Compound & Symmetry & System & lab value & Theory & Remark & Formation energy [eV/atom] \\
\hline
Ge2Ga2O5 & P-3m1 & - & - & DFT-PBE & doubtful: it includes the strain energy of another functional's geometry & -1.2 \\
Sr2PbNbO6 & I4/m & - & - & MACE-MPA-0 (machine-learned potential) & - & -2.5 \\
Bi4N3F3 & C2/m & - & - & DFT-r2SCAN & doubtful: it includes the strain energy of another functional's geometry & -0.7 \\
SnPbO2S & I4mm & - & - & DFT-PBEsol & - & -0.9 \\
WHf2MoS5Se3 & Pm & - & - & MACE-MPA-0 (machine-learned potential) & doubtful: it includes the strain energy of another functional's geometry & -1.0 \\
GeS (germanium(II) sulfide) & Fm-3m & - & GeS (Pnma): formation enthalpy -69 kJ/mol (298 K) & MACE-MPA-0 (machine-learned potential) & doubtful: it includes the strain energy of another functional's geometry & -0.2 \\
NbBiPb2O6 & P4/mmm & - & - & WC & doubtful: it includes the strain energy of another functional's geometry & -1.5 \\
HfWTi2O8 & Pmm2 & - & - & DFT-r2SCAN & doubtful: it includes the strain energy of another functional's geometry & -2.9 \\
GaIn3As3Sb & Pmm2 & - & - & DFT-PBEsol & - & -0.2 \\
CuSi2 & I4/mcm & - & - & DFT-PBEsol & - & 0.2 \\
CoGe (cobalt monogermanide) & F-43m & - & - & DFT-PBEsol & - & 0.5 \\
Cr2Ta4N3 & C2/m & - & - & DFT-r2SCAN & doubtful: it includes the strain energy of another functional's geometry & -0.8 \\
NiPt4Ge5 & P3m1 & - & - & DFT-PBE & - & -0.3 \\
GaInP2 & P3m1 & - & - & MS2 & doubtful: it includes the strain energy of another functional's geometry & -0.3 \\
SnO2 & P6222 & - & SnO2 (rutile, P42/mnm): formation enthalpy -138.8 kcal/mol, or -2.006 eV/atom & DFT-r2SCAN & doubtful: it includes the strain energy of another functional's geometry & -1.4 \\
rock-salt tantalum(IV) carbide & - & - & formation enthalpy -146.5 kJ/mol (298 K) & PET-OMAD-S (machine-learned potential) & - & -0.7 \\
Zn2SeTe & P3m1 & - & - & DFT-PBE & - & -0.5 \\
In8CuZnMn2 & P422 & - & - & DFT-PBEsol & doubtful: it includes the strain energy of another functional's geometry & 0.1 \\
FeYLiF6 & Cc & - & - & PBE+U & - & -3.6 \\
Mg2SeSO2 & R3m & - & - & DFT-r2SCAN & doubtful: it includes the strain energy of another functional's geometry & -1.3 \\
Bi2WO6 (bismuth tungsten oxide) & Cmce & - & Bi2WO6 (Pca21): formation enthalpy -1441 kJ/mol, or -1.659 eV/atom (oxide-melt solution calorimetry) & rSCAN & doubtful: it includes the strain energy of another functional's geometry & -1.8 \\
LiO2 (lithium superoxide) & Fd-3m & - & - & MACE-MPA-0 (machine-learned potential) & - & -0.3 \\
Nb3TaP4 & Pmm2 & - & - & DFT-PBEsol & doubtful: it includes the strain energy of another functional's geometry & -1.1 \\
CrSc2AsP & Pnma & - & - & DFT-PBE & - & -0.9 \\
Zn5CdO6 & Cm & - & - & MACE-MPA-0 (machine-learned potential) & - & -1.5 \\
LiInO2 & P4/mmm & - & - & DFT-PBEsol & - & -1.5 \\
monoclinic ZrO2 & P21/c & - & formation enthalpy -261.5 kcal/mol (monoclinic, 298 K) & PW91 & doubtful: it includes the strain energy of another functional's geometry & -3.6 \\
GeTiO3 & Amm2 & - & - & DFT-r2SCAN & - & -2.4 \\
Pb3V & Pm-3n & - & - & SevenNet-0 (machine-learned potential) & - & 0.5 \\
YSc2N3 & Immm & - & - & PET-OMAD-S (machine-learned potential) & - & -2.0 \\
Ge2SbGaTe5 & P3m1 & ordered, space group P3m1, 30% unlike pairs & - & DFT-PBE & doubtful: it includes the strain energy of another functional's geometry & -0.1 \\
ZrNbP & Pnma & - & - & DFT-PBE & - & -0.9 \\